Simulation summary

1. trigonal AgAlS2 (P3m1, trigonal), +1% uniaxial strain along [1-100]: PBE+D3(BJ) directional harmonic mean hole mass ⟨1/mh*⟩⁻¹ 0.708 m0, strain energy 0.597 meV/atom, uniaxial stress (+ tensile, − compressive) 1.056 GPa
2. orthorhombic Sc3GaN4 (Cmmm, orthorhombic): HSE computed energy band gap 1.61 eV
3. rhombohedral KLaO2 (R-3m, rhombohedral), +3.6% biaxial strain in the (10-10) plane: GGA-PBE volume 20.1 A^3/atom; vs experimental value: unstrained KLaO2 (R-3m): volume 18.49 Å³/atom (diffraction)
4. orthorhombic K2Co6O7 (Pnnm, orthorhombic): PBE+U max. atomic spin moment ms 2.630 μ_B